HSE06 predicts that the P_S defect (site 4 of 7) in cadmium zinc sulfide (Cd4Zn3S7) (#44) (site fraction 1/14) has a theoretical widest band gap in the vicinity of the Fermi level of 1.801 eV and a theoretical gap between the highest occupied and lowest unoccupied levels of 0.000 eV.
HSE06 predicts that Cl substituting for F in LiBiF4 (I41/a) (1 in 16) has a theoretical widest band gap in the vicinity of the Fermi level of 5.962 eV and a theoretical gap between the highest occupied and lowest unoccupied levels of 5.962 eV.
HSE06 gives the In_Cd defect (site 1 of 4) in Mg3Cd4S6Se (#8) (site fraction 1/8) a theoretical widest band gap in the vicinity of the Fermi level of 2.286 eV and a theoretical gap between the highest occupied and lowest unoccupied levels of 0.000 eV.
HSE06 predicts that actinium iron nitride (Ac2FeN3) (#71) has a theoretical widest band gap in the vicinity of the Fermi level of 0.667 eV, a theoretical gap between the highest occupied and lowest unoccupied levels of 0.667 eV and a largest single-site spin moment (m_max) of 2.745 μB.
PBEsol predicts that P substituting for O in Na3WO4Cl (P4/nmm) (1 in 16) has a theoretical widest band gap in the vicinity of the Fermi level of 2.085 eV and a theoretical gap between the highest occupied and lowest unoccupied levels of 0.349 eV.
Measurements on undoped ZnSnAs2 (I-42d) find a band gap of 0.7 eV (polycrystal, thermal gap from Arrhenius slope of high-temperature conductivity). HSE06 predicts that Sc substituting for Zn in chalcopyrite ZnSnAs2 (I-42d) (1 in 8) has a theoretical widest band gap in the vicinity of the Fermi level of 0.769 eV and a theoretical gap between the highest occupied and lowest unoccupied levels of 0.000 eV.
optPBE-vdW gives magnesium copper gallium selenide (Mg2CuGaSe4) (#121) a theoretical widest band gap in the vicinity of the Fermi level of 0.882 eV and a theoretical gap between the highest occupied and lowest unoccupied levels of 0.882 eV.
r2SCAN+D4 gives the Te_As defect in Ga6P4AsSb (#6) (site fraction 1/4) a theoretical widest band gap in the vicinity of the Fermi level of 0.807 eV and a theoretical gap between the highest occupied and lowest unoccupied levels of 0.000 eV.
DSH gives the B_Al defect in ordered In0.375Ga0.375Al0.25N (#21) (25% B doping) a theoretical widest band gap in the vicinity of the Fermi level of 2.547 eV and a theoretical gap between the highest occupied and lowest unoccupied levels of 2.547 eV.
r2SCAN+rVV10 gives Cd substituting for Al in ZnAl2O4 spinel (Fd-3m) (1 in 16) a theoretical widest band gap in the vicinity of the Fermi level of 3.949 eV and a theoretical gap between the highest occupied and lowest unoccupied levels of 0.000 eV.
DD-PBE0 gives a neutral Ga vacancy in ScGaN2 (R-3m) (28-atom cell) (remark: doubtful: the moment doesn't fit the electron count, so bands are partly filled on this k-mesh) a theoretical widest band gap in the vicinity of the Fermi level of 1.905 eV, a theoretical gap between the highest occupied and lowest unoccupied levels of 0.000 eV, a total spin moment per cell of 1.75 μB and a largest single-site spin moment (m_max) of 0.174 μB.
Experiment gives undoped SrSnO3 (Pnma) a band gap of 4.0 eV (approximate value). r2SCAN+rVV10 predicts that tin-site vanadium in strontium tin oxide (SrSnO3) (#74) (site fraction 1/6) has a theoretical widest band gap in the vicinity of the Fermi level of 1.502 eV and a theoretical gap between the highest occupied and lowest unoccupied levels of 0.772 eV.
BEEF-vdW gives RbBC4N4 (#88) a theoretical widest band gap in the vicinity of the Fermi level of 6.373 eV and a theoretical gap between the highest occupied and lowest unoccupied levels of 6.373 eV.
Experiment gives undoped CdSiAs2 (I-42d) a band gap of 1.6 eV. r2SCANh gives the Hg_Cd defect in chalcopyrite CdSiAs2 (#122) (site fraction 1/10) a theoretical widest band gap in the vicinity of the Fermi level of 1.448 eV and a theoretical gap between the highest occupied and lowest unoccupied levels of 1.448 eV.
r2SCAN gives the Te_Zn (q = 0) defect (next to 2 S and 2 Te) in Zn3STe2 (#21) (24-atom supercell) a theoretical widest band gap in the vicinity of the Fermi level of 0.464 eV and a theoretical gap between the highest occupied and lowest unoccupied levels of 0.464 eV.
DSH gives Re substituting for Si in orthorhombic BeSiN2 (Pna21) (1 in 8) (remark: doubtful) a theoretical widest band gap in the vicinity of the Fermi level of 2.860 eV.
Experimentally, undoped Al4C3 (R-3m) has a band gap of 3.0 eV (approximate value). LDA predicts that the Br_C defect (5-fold site) in rhombohedral Al4C3 (site fraction 1/27) has a theoretical widest band gap in the vicinity of the Fermi level of 1.543 eV and a theoretical gap between the highest occupied and lowest unoccupied levels of 0.000 eV.
Experimentally, undoped In3PAs2 (alloy, F-43m) has a band gap of 0.7 eV (0 K, transmission edge and photoluminescence). HSE06 predicts that the Ge_In defect (site 2 of 3) in In3PAs2 (#4) (site fraction 1/12) has a theoretical widest band gap in the vicinity of the Fermi level of 0.230 eV and a theoretical gap between the highest occupied and lowest unoccupied levels of 0.000 eV.
r2SCAN+rVV10 gives ordered W0.5Mo0.5SeTe (#25) a theoretical widest band gap in the vicinity of the Fermi level of 0.861 eV and a theoretical gap between the highest occupied and lowest unoccupied levels of 0.861 eV.
LDA gives the Si_P defect in B5N3PAs (#44) (site fraction 1/5) a theoretical widest band gap in the vicinity of the Fermi level of 0.204 eV and a theoretical gap between the highest occupied and lowest unoccupied levels of 0.000 eV.
r2SCAN gives the V_K (q = 0) defect (site 1 of 2) in rubidium potassium lanthanum iodide (RbK2LaI6) (#146) (30-atom supercell) a theoretical widest band gap in the vicinity of the Fermi level of 3.574 eV and a theoretical gap between the highest occupied and lowest unoccupied levels of 0.000 eV.
HSE06 predicts that the Ni_Cu defect in SrYCuSeTe2 (#63) (site fraction 1/6) has a theoretical widest band gap in the vicinity of the Fermi level of 1.257 eV, a theoretical gap between the highest occupied and lowest unoccupied levels of 1.257 eV, a total spin moment per cell of 1 μB and a largest single-site spin moment (m_max) of 0.971 μB.
PBEsol predicts that Cd substituting for Al (site 3 of 3) in In2Al5Sb7 (I-4m2) (1 in 10) has a theoretical widest band gap in the vicinity of the Fermi level of 0.679 eV and a theoretical gap between the highest occupied and lowest unoccupied levels of 0.000 eV.
HSE06 gives As substituting for Te (site 5 of 6) in a sheet of Bi2SbGaTe6 (1 in 12) (remark: doubtful: the cells may differ in a second way, such as a distortion that only some of them made, so their differences needn't come from the stated change) a theoretical widest band gap in the vicinity of the Fermi level of 0.851 eV.